Simulation summary

Q: What does DFT (PBEsol) give for Y2ScAlO6 (space group I4/m)?
A: The average volume per atom is 11.1 Å³ per atom.

Task: estimate the RPBE result for CsCl-type RhFe.
Answer: average volume per atom 14.1 Å³ per atom
In experiments on it, the volume is 13.41 Å³/atom (diffraction).

Q: What does DFT (PBE) give for LaNi3Sn2 (space group P6/mmm)?
A: The average volume per atom is 18.9 Å³ per atom.

Task: estimate the SevenNet-l3i5 (machine-learned potential) result for AuCuSn8 (space group C222) (-1.2% biaxial strain in the (100) plane).
Answer: average volume per atom 25.3 Å³ per atom

Task: estimate the DFT (PBE) result for Mg3Cr2Si (space group Fd-3m).
Answer: average volume per atom 17.1 Å³ per atom

Q: What does CHGNet 0.3.0 (machine-learned potential) give for SnSi2O6 (space group C2)?
A: The average volume per atom is 15.7 Å³ per atom.

Q: What does DFT-LDA give for zincblende ScN?
A: The average volume per atom is 13.8 Å³ per atom.
Experiment gives ScN (Fm-3m) a volume of 10.94 Å³/atom (diffraction).

Q: What does PET-OMat-S (machine-learned potential) give for Co1 Ge1 Ni1 Si1 (space group P2_1, monoclinic) (biaxially strained by -1% in the (100) plane)?
A: The average volume per atom is 11.8 Å³ per atom.